Simulation summary

PBE+D3 predicts that β-Sn [I41/amd] has a density of states within about 0.2 eV of the Fermi level of 0.469 states/eV per atom and a mean Fermi velocity of 12.86 10⁵ m/s.
DFT (PBE) predicts that hafnium zirconium oxide (HfZr3O8) [P1] has a volume of 11.9 Å³/atom.
DFT-LDA gives RbLi2CaSe4 [I4mm] (on the lattice of RbLi2BaSe4) (remark: doubtful) a density of states within about 0.2 eV of the Fermi level of 0.241 states/eV per atom.
DFT (PBE) predicts that lead iron tin oxide (PbFe2SnO6) [Fm-3m] (remark: doubtful: it includes the strain energy of another functional's geometry) has a formation energy of -1.08 eV/atom.
DFT (PBEsol) predicts that corundum V2O3 [R-3c] ([0001]–[1-100] shear strain: +4.5%) (remark: doubtful) has a density of states within about 0.2 eV of the Fermi level of 0.341 states/eV per atom and a spin polarisation near the Fermi level of 20.58 %.
DFT (PBE) predicts that hafnium molybdenum carbide (Hf2Mo3C5) [R-3m] (remark: doubtful: it includes the strain energy of another functional's geometry) has a formation energy of -0.38 eV/atom.
LAK gives BiSb3STe5 [R3m] (remark: doubtful: it includes the strain energy of another functional's geometry) a formation energy of -0.02 eV/atom.
PET-OMAD-S (machine-learned potential) gives copper zinc sulfide (CuZnS2) [C2/m] a volume of 16.1 Å³/atom.
HSE06 hybrid DFT predicts that a 2D sheet of titanium tin selenide (TiSn2Se6) (uniaxial strain ε_xx = -1.5%, x ∥ shortest lattice vector) (remark: doubtful: the result may owe much to the strain of another method's geometry) has a computed band gap of 0.18 eV.
SevenNet-0 (machine-learned potential) predicts that platinum cobalt nickel silicide (PtCoNiSi6) [P3m1] has a shear modulus (Hill average) of 17.35 GPa, a Young's modulus (Hill average) of 50.27 GPa, an elastic constant C11 of 181.9 GPa, an elastic constant C12 of 144.7 GPa, an elastic constant C13 of 153.7 GPa and an elastic constant C33 of 202.3 GPa.
PET-MAD-S 1.6 (machine-learned potential) predicts that Ruddlesden–Popper Nb2SrLi2O7 [Cmcm] has a volume of 11.7 Å³/atom. In experiments on Nb2SrLi2O7 (Cmcm), the volume is 11.74 Å³/atom (diffraction).
WC predicts that nickel oxide (NiO) [Fm-3m] (remark: not the ground state) has a computed band gap of 0.00 eV. Measurements on it find a band gap of 4.2 eV (rocksalt).
DFT (PBEsol) predicts that Hf4CN3 [R-3m] has a density of states within about 0.2 eV of the Fermi level of 0.266 states/eV per atom.
rev-vdW-DF2 predicts that Ge4SSe3 [Pm] (uniaxial strain ∥ [010]: -0.5%) has an energy relative to the unstrained cell of 0.087 meV/atom and a uniaxial stress, positive in tension of -0.264 GPa.
DFT (PBEsol) predicts that tantalum niobium chromium nitride (TaNb4CrN6) [P3m1] (uniaxial strain ∥ [11-20]: +1.6%) has a volume of 10.3 Å³/atom.
DFT (PBEsol) gives Pb2ZrTiO6 [I4mm] (+2.4% uniaxial strain along [001]) (remark: without LO-TO splitting) a highest zone-center phonon of 794 cm-1.
LAK predicts that Al2ZnGeO6 [P-6m2] (external pressure of 4.5 GPa) has a density of states within about 0.2 eV of the Fermi level of 0.072 states/eV per atom.
DFT (PBEsol) gives lead scandium telluride (Pb2Sc2Te5) [Cm] an electron effective mass of 0.69 m_e.
DFT (PBE) gives Fe5Co4Pd intermetallic [P4/mmm] a magnetic moment of 2.12 μB/atom.
DFT (PBE) gives SC16 GaAs (external pressure of 6 GPa) a computed band gap of 0.00 eV. In the lab, GaAs (phase not stated) at ambient pressure shows a band gap of 1.4 eV (cesiated surface).
DFT (PBE) gives FeN [Fm-3m] (remark: not the ground state) a density of 6.927 g/cm³, a mean distance to the nearest neighbour of 2.031 Å, a lattice constant a of 4.061 Å and a mean distance from the Fe site to its 6 nearest neighbours of 2.031 Å.
DFT-LDA gives HfKAsCl2 [P-6m2] a hole mass (harmonic mean over directions) of 1.610 m_e.
DFT (PBEsol) predicts that AlBP2 [P3m1] has a lattice constant a of 3.488 Å, a lattice constant c of 5.993 Å, a density of 2.623 g/cm³ and a mean distance to the nearest neighbour of 2.080 Å.
PET-OMAD-S (machine-learned potential) predicts that CsN2 [I4/mmm] has a formation energy of -0.24 eV/atom.